DFT results

SevenNet-l3i5 (machine-learned potential) run on ZnGeN2 in P3m1, trigonal, lattice fixed to that of ZnSiN2 (remark: without LO-TO splitting) finished: top zone-centre optical mode = 797 cm-1 [experiment: unstrained ZnGeN2 (Pna21): highest zone-centre phonon 785.9 cm⁻¹ (single crystal, polarized micro-Raman)]
PET-MAD-S 1.6 (machine-learned potential) run on AlB6N4Sb3 in Cm, monoclinic (remark: without LO-TO splitting) finished: top zone-centre optical mode = 1217 cm-1
SevenNet-0+D3(BJ) (machine-learned potential) run on wurtzite GaP, ε_[11-20] = -1%, uniaxial (remark: without LO-TO splitting) finished: top zone-centre optical mode = 329 cm-1 [experiment: unstrained GaP (zinc blende, F-43m): highest zone-centre phonon 367 cm⁻¹ (Raman spectroscopy)]
LDA run on Al3As2Sb in P3m1, trigonal, ε_biax = +1.5% in the (10-10) plane (remark: without LO-TO splitting) finished: top zone-centre optical mode = 365 cm-1